r2SCAN+rVV10 gives TiNF (P4/nmm) a shear modulus of 47 GPa and a Young's modulus of 116 GPa. HSEsol predicts that RbBeAuS2 (Cccm) has an energy of formation of -0.94 eV per atom. r2SCAN+rVV10 gives NaAgHgO2 (I4mm) a density of 7.92 g/cm³, an energy above competing phases of 67 meV/atom and a cohesive energy of 2.84 eV/atom. r2SCAN+U gives LaYCoAlO6 (P21) a net moment of 0.00 μB per atom. r2SCAN+rVV10 predicts that Pd3As5Br21 (P-1) has a computed band gap of 1.47 eV. r2SCAN predicts that Hf3Ta2N3 (I4/mmm) has an energy of formation of -1.42 eV per atom. r2SCAN+D3 predicts that ZrI2 (P-1) has a computed band gap of 0.29 eV. In the lab, ZrI2 (α (β-MoTe2 type), P21/m) shows a band gap of 0.1 eV (approximate, electrical). r2SCAN+rVV10 gives GaCl3 (P21/c) (no spin) a volume of 26.8 Å³ per atom. In the lab, GaCl3 (C2/m) shows a volume of 29.31 Å³/atom (diffraction). r2SCAN predicts that Ba2FeIrO6 (R-3m) has a net moment of 0.50 μB per atom. r2SCAN+rVV10 gives KMn2VS4 (P2) a largest atomic moment of 3.94 μB, a magnetisation of 0.00 T and a lead of parallel spins over the best other order of -13 meV per magnetic atom. r2SCAN+U gives CrSnOsO6 (P42nm) a density of 7.71 g/cm³. r2SCAN gives Na3CoFeO4 (C2) a density of 3.69 g/cm³ and a cohesive energy of 4.22 eV/atom.